Formula; Symmetry; Case; Theory; Remark; Calculated smallest direct gap [eV]; lab value
rock-salt InN; Fm-3m; -; LDA; -; 1.007; InN (P63mc): band gap 0.7 eV (300 K, direct)
ordered Cd0.6Hg0.4Te; Imm2; -; MGGAC; -; 1.282; -
GaAl2Bi3; Imm2; lattice fixed to that of GaAl2Sb3; GW (G0W0@r2SCAN); -; 0.469; -
ZnHfO3; Amm2; -; HSE06; -; 4.449; -
Cs2Hg3Ti2S8; P-1; -; r²SCAN; -; 2.263; -
LaScO3 (lanthanum scandate); P2_1/m; -; r²SCAN; -; 4.345; LaScO3 (Pnma): band gap 6.0 eV (onset of optical conductivity)
In2S3; R-3c; -3% biaxial strain in the (11-20) plane, other dimensions held; r2SCANh; -; 2.341; unstrained In2S3 (β, tetragonal, spinel type, I41/amd): smallest direct gap 2.03 eV
YRhTe; F-43m; -; WC; -; 0.294; -
Cs2HgPbSe4; I-4; -; r²SCAN; -; 0.668; -
Al2S3 (aluminum sulfide); I4_1md; -; DD-r2SCANH; -; 5.250; Al2S3 (α, P61): band gap 4.1 eV (300 K)
ScBiS2; P1; -; PBEsol; doubtful: the gap is so narrow that the bands may be crossed or inverted; 0.538; -
CaIn2Te4; Cccm; -; HSE03+SOC; -; 1.578; -
InSnF5; Immm; +0.75% isotropic strain within the (001) plane; AM05; -; 2.317; -
Ag6P2O6SeS; R3; -; HSE06; -; 2.105; -
Ag3AlGa2O6; C2/m; +1% uniaxial deformation along [001]; BLYP; -; 1.221; -
LaAl2LuO6; P3m1; -; HSE06; -; 4.369; -